DFT results

## LiLa₂RuO₆ (P2₁/c, no. 14)
HSE results
remark: not the ground state
calculated widest gap near the Fermi level: 2.273 eV
calculated gap between filled and empty levels: 2.273 eV
largest spin moment on one atom: 1.833 μB
experimental value: ordered moment = 2.2 μB (for Ru, give or take 0.2, by neutron diffraction)

## CdGa₄O₇ (C2/c, no. 15)
evGW0@r2SCAN results
calculated widest gap near the Fermi level: 4.026 eV
calculated gap between filled and empty levels: 4.026 eV

## Sc₂VO₅ (I4̄, no. 82), Nb-for-vanadium substitution (Nb_V) (4-fold site), sublattice concentration 1/5
PBE0 results
remark: doubtful
calculated widest gap near the Fermi level: 1.933 eV

## Ca2GeS4 (Ama2)
TPSSh results
calculated widest gap near the Fermi level: 3.399 eV
calculated gap between filled and empty levels: 3.399 eV

## KCuH₂ (C2/m, no. 12)
B3PW91 results
calculated widest gap near the Fermi level: 2.704 eV
calculated gap between filled and empty levels: 2.704 eV

## elpasolite Rb₂NaCuF₆, Cd-for-Cu substitution (CdCu), sublattice concentration 1/4
optB86b-vdW results
remark: doubtful: the moment doesn't fit the electron count, so bands are partly filled on this k-mesh
calculated widest gap near the Fermi level: 4.798 eV
calculated gap between filled and empty levels: 0.000 eV

## Cs₂Zn₃S₄ (Ibam, no. 72), Ga-for-Zn substitution (GaZn) (site 2 of 2), sublattice concentration 1/12
DD-r2SCANH results
calculated widest gap near the Fermi level: 2.146 eV
calculated gap between filled and empty levels: 1.786 eV
net spin moment of the cell: 1 μB
largest spin moment on one atom: 0.284 μB

## Ag₃PS₄ (Pmn2₁, no. 31), I-for-S substitution (IS) (site 2 of 3), sublattice concentration 1/16
HSE results
calculated widest gap near the Fermi level: 0.975 eV
calculated gap between filled and empty levels: 0.975 eV
net spin moment of the cell: 1 μB
largest spin moment on one atom: 0.230 μB
experimental value: undoped Ag3PS4 (Pmn21): band gap = 2.43 eV (powder, diffuse reflectance)

## V₅S₈ (C2/m, no. 12), Au-for-S substitution (Au_S) (site 2 of 3), sublattice concentration 1/16
HISS results
remark: doubtful: the cell isn't fully relaxed
calculated widest gap near the Fermi level: 1.288 eV
calculated gap between filled and empty levels: 1.288 eV
net spin moment of the cell: 19 μB
largest spin moment on one atom: 1.954 μB

## BaMgF₄ (Cmc2₁, no. 36)
r2SCANh results
calculated widest gap near the Fermi level: 9.066 eV
calculated gap between filled and empty levels: 9.066 eV
experimental value: optical gap = 9.5 eV (absorption onset from transmission and excitation spectra)

## TiSe₂O₆ (R3, no. 146)
DFT-LDA results
calculated widest gap near the Fermi level: 2.312 eV
calculated gap between filled and empty levels: 2.312 eV

## tetragonal PbTiO3 (P4mm), Re substituting for Pb, 1 in 8
HSE results
remark: doubtful
calculated widest gap near the Fermi level: 1.077 eV

## alpha-Zn3P2 (P42/nmc), Se substituting for P (site 2 of 3), 1 in 16
HSE results
calculated widest gap near the Fermi level: 1.137 eV
calculated gap between filled and empty levels: 0.000 eV
experimental value: undoped Zn3P2 (P42/nmc): band gap = 1.5 eV

## Sn₁₂GeSiO₁₆ (P3m1, no. 156)
mBJ results
calculated widest gap near the Fermi level: 2.425 eV
calculated gap between filled and empty levels: 2.425 eV

## FrCu3S2 (P-3m1), neutral S-on-Cu antisite, 36-atom cell
r2SCAN+D3(BJ)-ATM results
calculated widest gap near the Fermi level: 1.652 eV
calculated gap between filled and empty levels: 0.000 eV

## Cs₂CdS₂ (Ibam, no. 72), neutral interstitial S (Sᵢ), cell size N_atoms = 50
HSE results
calculated widest gap near the Fermi level: 3.261 eV
calculated gap between filled and empty levels: 3.261 eV

## hexagonal Pm₂O₃, neutral Li interstitial defect (Liᵢ), cell size N_atoms = 30
HSE results
remark: 4f levels left out
calculated widest gap near the Fermi level: 4.183 eV
calculated gap between filled and empty levels: 0.000 eV

## stannite Cu₂HgSiTe₄
CAM-B3LYP results
calculated widest gap near the Fermi level: 3.392 eV
calculated gap between filled and empty levels: 3.392 eV

## ilmenite CdSnO3 (R-3), N substituting for O, 1 in 24
DSH results
calculated widest gap near the Fermi level: 3.201 eV
calculated gap between filled and empty levels: 3.201 eV
net spin moment of the cell: 1 μB
largest spin moment on one atom: 0.770 μB
experimental value: undoped CdSnO3 (ilmenite, R-3): band gap = 3.07 eV

## W2MoS4Te2, neutral S vacancy (site 4 of 4) in a sheet, 27-atom cell
HSE results
calculated widest gap near the Fermi level: 1.086 eV
calculated gap between filled and empty levels: 1.086 eV

## chalcopyrite CdSiAs2 (I-42d)
HSE results
calculated widest gap near the Fermi level: 1.480 eV
calculated gap between filled and empty levels: 1.480 eV
experimental value: band gap = 1.55 eV (chalcopyrite, 298 K, direct)

## Ba₈AgAs₅ (I4̄, no. 82), Ge-for-As substitution (GeAs) (site 1 of 2), 10% Ge substitution
B1WC results
remark: doubtful
calculated widest gap near the Fermi level: 0.866 eV
calculated gap between filled and empty levels: 0.866 eV

## Ag₂AlBSe₄ (I4̄, no. 82)
HSE results
calculated widest gap near the Fermi level: 2.367 eV
calculated gap between filled and empty levels: 2.367 eV

## K₃BiAs₆Se₁₂ (P3̄, no. 147)
HSE results
calculated widest gap near the Fermi level: 2.157 eV
calculated gap between filled and empty levels: 2.157 eV

## In₂Ga₄PAs₅ (Cm, no. 8)
M05-2X results
calculated widest gap near the Fermi level: 3.277 eV
calculated gap between filled and empty levels: 3.277 eV

## KAgSe (P4/nmm, no. 129), neutral Ag monovacancy (VAg), cell size N_atoms = 24
HSE results
calculated widest gap near the Fermi level: 1.509 eV
calculated gap between filled and empty levels: 0.000 eV

## GeS₂ (Fdd2, no. 43), Sn-for-S substitution (SnS) (site 1 of 3), sublattice concentration 1/24
PBE0 results
calculated widest gap near the Fermi level: 3.386 eV
calculated gap between filled and empty levels: 3.386 eV
experimental value: undoped GeS2 (amorphous, glass): optical gap = 3.2 eV (approximate)

## ordered In₀.₅Ga₀.₅F₃ (P3̄1c, no. 163), neutral In-on-Ga antisite defect (InGa), cell size N_atoms = 48
HSE results
calculated widest gap near the Fermi level: 6.854 eV
calculated gap between filled and empty levels: 6.854 eV

## Cu₂ZnGeTe₄ (I4̄, no. 82), Nb-for-Ge substitution (NbGe), sublattice concentration 1/4
HISS results
calculated widest gap near the Fermi level: 0.809 eV
calculated gap between filled and empty levels: 0.809 eV
net spin moment of the cell: 1 μB
largest spin moment on one atom: 0.879 μB

## In₆P₅As (Pm, no. 6), neutral As-on-P antisite defect (AsP) (site 3 of 5), cell size N_atoms = 24
HSE results
calculated widest gap near the Fermi level: 1.152 eV
calculated gap between filled and empty levels: 1.152 eV

## SrLaFeSnO₆ (Pc, no. 7), Zn-for-Fe substitution (ZnFe), sublattice concentration 1/4
DD-RSH-CAM results
remark: not the ground state
calculated widest gap near the Fermi level: 4.777 eV
calculated gap between filled and empty levels: 0.000 eV
net spin moment of the cell: 14 μB
largest spin moment on one atom: 4.340 μB

## Zn₈CdSe₉ (Cm, no. 8), closely spaced dopants
HSE results
calculated widest gap near the Fermi level: 2.109 eV
calculated gap between filled and empty levels: 2.109 eV
interaction energy of the pair (negative for attraction): 0.068 eV